Computed values

We ran r²SCAN+SOC on trigonal Ga1 In1 Te1 (P3m1, no. 156) (+2% uniaxial deformation along [0001], cell otherwise fixed) and found that its D(E) averaged from about 0.2 eV below to about 0.2 eV above E_F is 0.308 states/eV per atom, its average Fermi velocity is 8.320 10⁵ m/s, its strain energy per atom is 1.858 meV/atom and its uniaxial stress σ (positive in tension) is 1.009 GPa.
When Au2GaAlSe4 (I-42m) is calculated with DFT-HSE06, the CBM effective mass is 0.06 mₑ.
We ran r²SCAN+D4 on tetragonal ordered Cs0.5Li0.5I (P4/nmm, no. 129) (remark: without LO-TO splitting) and found that its highest optical phonon frequency at Γ is 325 1/cm.
When cubic W (Pm-3n, no. 223) ([110] axis strained uniaxially by +1%) is calculated with DFT-PBEsol (remark: without LO-TO splitting), the highest optical phonon frequency at Γ is 254 1/cm.
We ran DFT-HSE06 on open-framework Si (Si24) (+0.5% isotropic strain within the (010) plane) and found that its volume is 21.8 Å^3/atom. As measured, unstrained Si (Fd-3m) has a volume of 20.02 Å³/atom (298 K, diffraction).
We ran DFT-HSE06 on Hf2Ti2Ru (R-3m) and found that its calculated band gap is 0.00 eV.
We ran PET-OMat-S (machine-learned potential) on tetragonal Fe1 La1 Mn1 Si2 (I-4m2, no. 119) and found that its minimum optical phonon frequency ω_min at the Γ point (imaginary modes negative) is 147.0 1/cm.
We ran DFT-PBEsol on Hf2SiO (P63/mmc) and found that its volume is 14.3 Å^3/atom.
We ran DFT-PBEsol on Li2CdSnSe4 (I-42m) and found that its minimum optical phonon frequency ω_min at the Γ point (imaginary modes negative) is 50.91 1/cm.
When Mg2PN3 (Cmc21) (+2% biaxial strain in the (100) plane) is calculated with DFT-r2SCAN, the calculated E_g^dir is 4.980 eV.
We ran DFT-r2SCAN on trigonal Cu2 P2 Ti1 (P-3m1, no. 164) and found that its C33 is 226.6 GPa, its C44 is 71.42 GPa, its ν_H is 0.282, its isotropic aggregate V_P is 6.508 km/s, its polycrystalline shear wave velocity is 3.583 km/s and its elastic Debye temperature θ_D is 490.4 K.
When monoclinic K1 Rb1 Se4 Sr1 Zn2 (Cm, no. 8) is calculated with DFT-PBEsol, the calculated E_g^dir is 1.664 eV.
We ran DFT-HSE06 on orthorhombic Au2 Te1 Y2 (Amm2, no. 38) and found that its volume is 26.7 Å^3/atom.
When MnBeGeSiAs4 (I-4) is calculated with DFT-r2SCAN, the maximum site-projected spin moment is 4.251 μB.
When cubic Ag3 Cu1 (Pm-3m, no. 221) (in the PdAg3 lattice) is calculated with DFT-PBEsol, the calculated band gap is 0.00 eV.
We ran optB86b-vdW on hexagonal Ir2 Si1 (P-62m, no. 189) (remark: doubtful: it includes the strain energy of another functional's geometry) and found that its formation enthalpy is -0.29 eV atom⁻¹.